DFT results

PdPtTe2 (Pmmm), Ag replacing Pd (AgPd), dopant: Ag, 25%
functional: DFT-PBEsol
lattice parameter a: 3.958 angstrom
unit-cell edge length b: 4.026 angstrom
lattice constant c: 6.748 angstrom
average distance from the dopant site to its 4 nearest neighbors: 2.717 angstrom
relative variation of the volume per atom: 2.160 %

ordered CsI0.5Br0.5 (P4/mmm)
functional: DFT-PBEsol
lattice parameter a: 5.268 angstrom
lattice constant c: 7.452 angstrom

Cs4Au7Sn2 (R-3m)
functional: DFT-r2SCAN
lattice parameter a: 6.931 angstrom
lattice constant c: 29.68 angstrom
crystallographic density D_x: 8.665 g/cm^3
mean nearest-neighbour distance: 2.977 angstrom
mean Cs–neighbor distance (17 nearest neighbors): 3.977 angstrom
experiment: a = 6.844, c = 29.233 Å (structure determination)

B5N3As2 (R3m), Sn replacing As (SnAs) (site 2 of 2), dopant: Sn, 25%
functional: DFT-PBEsol
lattice parameter a: 2.810 angstrom
lattice constant c: 39.38 angstrom
average distance from the dopant site to its 4 nearest neighbors: 2.697 angstrom
relative variation of the volume per atom: 2.095 %